First-principles data

revPBE+D3 run on pyrochlore yttrium dititanate finished: unit-cell parameter a = 10.095 angstrom; vs experimental value: a = 10.09 Å (pyrochlore, X-ray diffraction)
PBE run on LaIr2 (Fd-3m) finished: unit-cell parameter a = 7.738 angstrom; vs experimental value: a = 7.686 Å (C15 Cu2Mg type)
r2SCAN run on GdVO4 (I41/amd) finished: unit-cell parameter a = 7.214 angstrom, lattice parameter c = 6.340 angstrom; vs experimental value: a = 7.199, c = 6.335 Å (powder)
r²SCAN+rVV10 run on Cr3Si-type Mo₃Al finished: unit-cell parameter a = 4.935 angstrom; vs experimental value: a = 4.95 Å (A15)